First-principles data

compound & space group & system & method & remark & highest phonon wavenumber at q = 0 (without LO–TO splitting) [cm⁻¹] & lab value \\
\hline
Rb$_3$Sb & Fm-3m, cubic & 2 GPa & PBE+D3 & without LO-TO splitting & 97 & - \\
Na2MnNiO4 & I-4m2 & - & PET-OMat-S (machine-learned potential) & without LO-TO splitting & 544 & - \\
ordered CuIn$_{0.5}$Ga$_{0.5}$O$_2$ & C2/m, monoclinic & 2.5 GPa & r2SCAN & without LO-TO splitting & 711 & - \\
ordered Ge$_{0.25}$Si$_{0.75}$ & P2/m, monoclinic & +2.4% isotropic strain within the (001) plane & r2SCAN & without LO-TO splitting & 490 & Ge0.25Si0.75 (diamond-type random alloy, Fd-3m): highest zone-centre phonon = 502 cm⁻¹ (film, 300 K, Raman scattering) \\
Sn2GeSi7 & R3m & - & GFN1-xTB (tight binding) & without LO-TO splitting & 503 & - \\
ordered Sn$_{0.0625}$Ge$_{0.0625}$Si$_{0.875}$ & P-42m, tetragonal & - & GFN1-xTB (tight binding) & without LO-TO splitting & 462 & - \\
OsBC & P-6m2 & - & PET-OMat-S (machine-learned potential) & without LO-TO splitting & 1175 & - \\
ZnTe & P6$_3$mc, hexagonal & - & PET-OMAD-S (machine-learned potential) & without LO-TO splitting & 197 & ZnTe (F-43m): highest zone-centre phonon = 176.8 cm⁻¹ (inelastic neutron scattering at room temperature) \\
hexagonal-diamond Ge & - & +1.5% isotropic strain within the (0001) plane & PBE & doubtful; without LO-TO splitting & 277 & unstrained Ge (4-layer polytype, P63/mmc): highest zone-centre phonon = 299 cm⁻¹ (powder, Raman) \\
Zn$_3$CSe & P3m1, trigonal & - & MACE-MPA-0 (machine-learned potential) & without LO-TO splitting & 325 & - \\
TaNbN2 & Imm2 & - & PET-OMat-S (machine-learned potential) & without LO-TO splitting & 572 & - \\
BiScO$_3$ & P4mm, tetragonal & 8 GPa & MACE-MPA-0 (machine-learned potential) & without LO-TO splitting & 630 & - \\
antiperovskite Ca$_3$PbO & Pm-3m, cubic & uniaxially strained by +1% along [110] & MACE-MPA-0 (machine-learned potential) & without LO-TO splitting & 254 & - \\
trigonal Mg$_3$Sb$_2$ & - & - & PBEsol & without LO-TO splitting & 246 & - \\
ordered In$_{0.25}$Ga$_{0.75}$As$_{0.75}$Sb$_{0.25}$ & Amm2, orthorhombic & - & PBEsol & without LO-TO splitting & 254 & - \\
Hg3PSb & Pmm2 & - & PET-MAD-S 1.6 (machine-learned potential) & without LO-TO splitting & 196 & - \\
TaVN$_2$ & P3m1, trigonal & - & PBE & without LO-TO splitting & 620 & - \\
PbGePAs & R3m, rhombohedral & - & LDA & without LO-TO splitting & 413 & - \\
HgHF & F-43m & - & PET-MAD-S 1.6 (machine-learned potential) & without LO-TO splitting & 234 & - \\
Sr$_2$TiCrO$_6$ & P4/mmm, tetragonal & - & PET-OMat-S (machine-learned potential) & without LO-TO splitting & 612 & - \\
FeCo$_2$Ni & Pmmm, orthorhombic & - & PET-OMat-S (machine-learned potential) & without LO-TO splitting & 265 & - \\
Al$_2$Se$_3$ & R3, rhombohedral & - & PBEsol & without LO-TO splitting & 455 & - \\
ZrWSe8 & P422 & - & PET-OMat-S (machine-learned potential) & without LO-TO splitting & 238 & - \\
MgSiAs$_2$ & P3m1, trigonal & - & PET-OMAD-S (machine-learned potential) & without LO-TO splitting & 428 & - \\
GeC & P63/mmc & at 1 GPa & r²SCAN+D3(BJ) & without LO-TO splitting & 876 & - \\
RbVCl3 & P63/mmc & - & LDA & without LO-TO splitting & 348 & - \\
LiCl & P63mc & - & CHGNet 0.3.0 (machine-learned potential) & without LO-TO splitting & 290 & LiCl (Fm-3m): highest zone-centre phonon = 201 cm⁻¹ (film, far-infrared transmission) \\
Cu$_4$InBi & P-6m2, hexagonal & - & PET-OMat-S (machine-learned potential) & without LO-TO splitting & 168 & - \\
InBP$_2$ & P-4m2, tetragonal & +1% isotropic strain within the (001) plane & PBE+D4 & without LO-TO splitting & 635 & - \\
MgZnTe2 & P3m1 & +4.5% biaxial strain in the (11-20) plane, other dimensions held & PBEsol & without LO-TO splitting & 228 & - \\
W$_2$PtNi & Pmmm, orthorhombic & +1.5% (001) biaxial strain, out-of-plane dimension fixed & PBE & without LO-TO splitting & 210 & - \\
matlockite PbFCl & - & -1.5% isotropic strain within the (001) plane & CHGNet 0.3.0 (machine-learned potential) & without LO-TO splitting & 325 & - \\